| formula | space group | functional | computed maximum bandgap in the neighbourhood of the Fermi energy [eV] | computed HOMO-LUMO energy gap ΔE_HL [eV] | lab value |
|---|---|---|---|---|---|
| trigonal strontium zinc oxide (SrZnO₂) | P3₁21 | PBEsol | 2.267 | 2.267 | SrZnO2 (Pnma): band gap 3.95 eV (nanostructure, optical absorption edge) |